* In3Al2P2Sb3 (R3m, No. 160): HSEsol volume per atom 28.0 A^3/atom
* V2Mn3Al (Cmmm): DFT (r2SCAN) (remark: doubtful) minimum optical phonon frequency ω_min at the Γ point (imaginary modes negative) 132.9 cm⁻¹
* SrZnO2 (R-3m), at 12 GPa: DFT (PBEsol) volume per atom 15.9 A^3/atom [measured: SrZnO2 (Pnma) at ambient pressure: volume = 13.90 Å³/atom (diffraction)]
* SrAgSCl (P4/nmm, No. 129): SCAN0 theoretical bandgap 3.16 eV
* In2Ga3Sb5 (I-4m2, No. 119): PET-MAD-S 1.6+D3(BJ) (machine-learned potential) minimum optical phonon frequency ω_min at the Γ point (imaginary modes negative) 37.67 cm⁻¹, directionally averaged lattice thermal conductivity κL at 300 K 12.47 W/m-K, κL (⊥ c, 300 K) 14.21 W/m-K, average lattice thermal conductivity of the isotopically pure crystal at 300 K 12.58 W/m-K
* CuSiP2 (I-42d, No. 122): r²SCAN+SOC volume per atom 17.7 A^3/atom
* Ti2MoGa2 (C2/m, No. 12): hybrid DFT (HSE06) (remark: doubtful: it relaxed to a cell whose proportions differ from the given one's by over 8%) minimum optical phonon frequency ω_min at the Γ point (imaginary modes negative) 123.4 cm⁻¹
* MgCdSe2 (P-4m2): DFT (r2SCAN) incompressibility 51 GPa
* ScTaMo4 (F-43m, No. 216): hybrid DFT (HSE06) density of states within about 0.2 eV of the Fermi energy 0.337 states/eV per atom, G_VRH 79.92 GPa, Hill-averaged Young's modulus 213.6 GPa, elastic tensor component C11 305.6 GPa, elastic tensor component C12 174.2 GPa, elastic tensor component C44 91.08 GPa
* InAlPSb (R3m, No. 160), lattice fixed to that of InAlAsSb: DFT (PBEsol) minimum optical phonon frequency ω_min at the Γ point (imaginary modes negative) 36.47 cm⁻¹
* In2AlBAs4 (Amm2), +0.75% biaxial strain in the (001) plane: DFT (r2SCAN) (remark: without LO-TO splitting) highest optical phonon frequency at Γ 515 cm⁻¹
* Pb2Sn4Se5Te (P3m1): hybrid DFT (HSE06) theoretical bandgap 0.40 eV
* Zn6S3Se2Te (P3m1, No. 156), biaxial ε∥ = +0.75%, (0001) plane: DFT (LDA) volume per atom 21.3 A^3/atom
* ZnCdSi2P3As (P1, No. 1): DFT (r2SCAN) formation energy -0.30 eV per atom
* Ge3C (R-3m, No. 166): hybrid DFT (HSE06) volume per atom 17.2 A^3/atom
* Rb2AgZrOF5 (I4mm, No. 107): DFT (PBEsol) volume per atom 18.1 A^3/atom